DFT results

formula, symmetry, system, theory, result, experiment
Hf1 Sn2 (0001), "P6₂22, no. 180", 10.1 Å slab, r2SCAN, WF 4.00 eV, -
B1 C1 Sc1, "P6₃/mmc, no. 194", "neutral Cᵢ center, 24 atoms per supercell", PBEsol, D(E) averaged from about 0.4 eV below to about 0.4 eV above E_F 0.189 states/eV per atom, -
Si2 Ta1 Ti1 (100), "Cmmm, no. 65", 10.7 Å slab, PBE, surface energy γ 1.96 J/m2, -
NaCl-type NaBr (110), -, 12.6 Å slab, LDA, electron affinity (EA) 2.73 eV, NaBr (Fm-3m): electron affinity = 0.4 eV (experimental parameter quoted from the review by Poole et al.)
As7 Ga2 In6 Sb1, "Amm2, no. 38", -, PBEsol, mass density 5.555 g cm⁻³; average nearest-neighbor distance 2.560 angstrom; cell length a 8.529 angstrom; lattice parameter b 8.545 angstrom; length of lattice vector c 12.10 angstrom; mean nearest-neighbour (NN) distance of arsenic for a coordination number of 4 2.605 angstrom, -
ordered Hf₀.₅Zr₀.₅O₂ (100), "P2₁, no. 4", 15.3 Å slab, WC, calculated bandgap 3.39 eV, -
La1 Pd2 Pt3, "Cmmm, no. 65", -, PET-OMat-S (machine-learned potential), transverse wave speed c_T in a polycrystalline solid 2.033 km s⁻¹; Debye characteristic temperature from elastic data 254.8 K, -
ordered InP₀.₈Sb₀.₂ (11-20), "R3m, no. 160", 8.5 Å slab, vdW-DF-cx, electron affinity (EA) 3.76 eV, -
fcc Rh, -, "neutral Rhᵢ center, 27 atoms per supercell", PBE, maximum displacement of a host atom from its unrelaxed position 0.371 angstrom, -
Na2Re2AsP, P4mm, "neutral P vacancy, under +3% of biaxial strain in the (001) plane, 24-atom cell, from the pure elements", PBE, energy of formation 3.60 eV, -
Ge3Si2C, P3m1, "Al substituting for Ge (next to 3 Ge and 1 Si), 1 in 12", PET-OMAD-S (machine-learned potential), ΔE_sub 0.46 eV, -
Nb1 P1, "P-6m2, no. 187", -, PBEsol, cell length a 3.291 angstrom; length of lattice vector c 3.320 angstrom, -
alpha-SnO, "P4/nmm, no. 129", "2D sheet, layer count 2", LDA, energy of cleavage 0.58 J/m2, -
Li2 N4 Sb1 Ta1, "C2/m, no. 12", -, LDA, ΔH_f -0.71 eV per atom, -
C1 Hf1 Nb1 P1, "P4/mmm, no. 123", -, PBE, D(E) averaged from about 0.4 eV below to about 0.4 eV above E_F 0.443 states/eV per atom, -
ZrS2, P21/c, "(001) surface, 9.3 Å film", HSE06@PBE, electron affinity (EA) 3.81 eV, -